{"formula": "TlAgHgTe2", "sg": "Pnma", "xc": "a Pourbaix diagram (r2SCAN+rVV10, with tabulated energies of ions and oxides)", "largest share of its atoms other than O and H that dissolve or leave as gas at pH 7 from −0.7 to 0.7 V [%]": 60, "volume of the solids with oxygen that it turns into where it is least stable at pH 7 from −0.7 to 0.7 V, over its own": 0.0, "largest driving force to decompose in water at pH 7 from −0.7 to 0.7 V [eV per atom]": 0.35}
{"formula": "BaAu2SnS4", "sg": "C222_1", "xc": "a Pourbaix diagram (r2SCAN+rVV10, with tabulated energies of ions and oxides)", "largest share of its atoms other than O and H that dissolve or leave as gas at pH 7 from −0.7 to 0.7 V [%]": 75, "volume of the solids with oxygen that it turns into where it is least stable at pH 7 from −0.7 to 0.7 V, over its own": 0.2, "largest driving force to decompose in water at pH 7 from −0.7 to 0.7 V [eV per atom]": 2.06}
{"formula": "BiRuSe", "sg": "P2_1/c", "xc": "a Pourbaix diagram (r2SCAN+rVV10, with tabulated energies of ions and oxides)", "largest share of its atoms other than O and H that dissolve or leave as gas at pH 7 from −0.7 to 0.7 V [%]": 33, "volume of the solids with oxygen that it turns into where it is least stable at pH 7 from −0.7 to 0.7 V, over its own": 1.5, "largest driving force to decompose in water at pH 7 from −0.7 to 0.7 V [eV per atom]": 0.50}
{"formula": "Tl2Cd3Se4", "sg": "P-4m2", "xc": "a Pourbaix diagram (r2SCAN+rVV10, with tabulated energies of ions and oxides)", "largest share of its atoms other than O and H that dissolve or leave as gas at pH 7 from −0.7 to 0.7 V [%]": 100, "volume of the solids with oxygen that it turns into where it is least stable at pH 7 from −0.7 to 0.7 V, over its own": 0.0, "largest driving force to decompose in water at pH 7 from −0.7 to 0.7 V [eV per atom]": 0.47}
{"formula": "BaAg2SnSe4", "sg": "I222", "xc": "a Pourbaix diagram (r2SCAN+rVV10, with tabulated energies of ions and oxides)", "largest share of its atoms other than O and H that dissolve or leave as gas at pH 7 from −0.7 to 0.7 V [%]": 75, "volume of the solids with oxygen that it turns into where it is least stable at pH 7 from −0.7 to 0.7 V, over its own": 0.2, "largest driving force to decompose in water at pH 7 from −0.7 to 0.7 V [eV per atom]": 0.66}